{"formula": "triclinic Zn₂Ag₃Cu₃Ba₈", "sg": "P1, No. 1", "xc": "HSE06", "calculated band gap E_g [eV]": 0.00}
{"formula": "tetragonal Pt₉Zr₂Mg", "sg": "P4/mmm, No. 123", "xc": "HSEsol", "calculated band gap E_g [eV]": 0.00}
{"formula": "monoclinic SnSbSe₂", "sg": "P2₁/m, No. 11", "case": "-0.5% biaxial strain in the (001) plane", "xc": "HSE06", "calculated band gap E_g [eV]": 0.00}
{"formula": "trigonal Zn₅CdSSe₅", "sg": "P3m1, No. 156", "xc": "r²SCAN", "calculated band gap E_g [eV]": 1.78}
{"formula": "rhombohedral Mn₃W₄", "sg": "R3̄m, No. 166", "case": "on the lattice of W4Mo3", "xc": "HSE06", "calculated band gap E_g [eV]": 0.00}
{"formula": "orthorhombic ordered In₀.₂₅Al₀.₇₅P₀.₇₅Sb₀.₂₅", "sg": "Pmm2, No. 25", "xc": "r²SCAN", "calculated band gap E_g [eV]": 1.19}
{"formula": "orthorhombic Cu₃AsS₄", "sg": "Fmm2, No. 42", "xc": "HSE06", "calculated band gap E_g [eV]": 0.80, "expt.": "Cu3AsS4 (Pmn21): band gap = 1.24 eV"}
{"formula": "trigonal ordered GaTe₀.₅Se₀.₅", "sg": "P3m1, No. 156", "xc": "BEEF-vdW", "calculated band gap E_g [eV]": 0.58, "expt.": "GaTe0.5Se0.5 (alloy, monoclinic, C2/m): band gap = 1.8 eV (nanostructure, photoluminescence)"}
{"formula": "FeCoNi3", "sg": "R3m", "case": "at 8 GPa", "xc": "BEEF-vdW", "calculated band gap E_g [eV]": 0.00}
{"formula": "CdZn3O4", "sg": "R-3m", "xc": "PBEsol", "calculated band gap E_g [eV]": 0.25, "expt.": "CdZn3O4 (alloy, P63mc): band gap = 2.46 eV (film, near-band-edge luminescence)"}
{"formula": "tetragonal BiPt₆Cr", "sg": "P4/mmm, No. 123", "xc": "optPBE-vdW", "calculated band gap E_g [eV]": 0.00}
{"formula": "Nb3Ru4Ag", "sg": "I4/mmm", "xc": "r²SCAN", "calculated band gap E_g [eV]": 0.00}
{"formula": "Cd2SnSe3S", "sg": "Cm", "case": "Cm order with 67% unlike pairs", "xc": "PBEsol", "calculated band gap E_g [eV]": 1.01}
{"formula": "monoclinic C₄H₉P₇", "sg": "P2₁/m, No. 11", "xc": "LDA", "calculated band gap E_g [eV]": 1.43}
{"formula": "trigonal In₃Ni₂Co", "sg": "P3̄m1, No. 164", "xc": "MS1", "calculated band gap E_g [eV]": 0.00}
{"formula": "CdIn3Ir4Rh4Al4", "sg": "P-43m", "xc": "HSE06", "calculated band gap E_g [eV]": 0.00}
{"formula": "AuSnSb", "sg": "P213", "case": "+1% biaxial strain in the (001) plane", "xc": "HSE06", "calculated band gap E_g [eV]": 0.00}
{"formula": "tetragonal Au₄Ti", "sg": "I4/m, No. 87", "case": "+2% biaxial strain in the (001) plane, other dimensions held", "xc": "LDA", "calculated band gap E_g [eV]": 0.00}
{"formula": "monoclinic C₆H₈N₈O₈", "sg": "C2/m, No. 12", "case": "at 3 GPa", "xc": "HSE06+D3(BJ)", "calculated band gap E_g [eV]": 1.59}
{"formula": "trigonal GaAgS₂", "sg": "P3m1, No. 156", "case": "on the lattice of AgAlS2", "xc": "LDA", "calculated band gap E_g [eV]": 0.73, "expt.": "unstrained GaAgS2 (chalcopyrite, I-42d): band gap = 2.63 eV (direct)"}
{"formula": "tetragonal TiHgCu₂S₄", "sg": "I4̄2m, No. 121", "case": "+2.25% uniaxial strain along [100]", "xc": "MS2", "calculated band gap E_g [eV]": 0.46}
{"formula": "tetragonal BaGe₂", "sg": "I4/mmm, No. 139", "xc": "HSE06", "calculated band gap E_g [eV]": 0.00, "expt.": "BaGe2 (orthorhombic, Pnma): band gap = 1.0 eV"}
{"formula": "trigonal Fe₂SrBa₃Se₉", "sg": "P3m1, No. 156", "xc": "SOGGA", "remark": "not the ground state", "calculated band gap E_g [eV]": 0.00}
{"formula": "trigonal TiZr₂S₂Se₄", "sg": "P3m1, No. 156", "xc": "r2SCAN+D3(BJ)-ATM", "calculated band gap E_g [eV]": 0.18}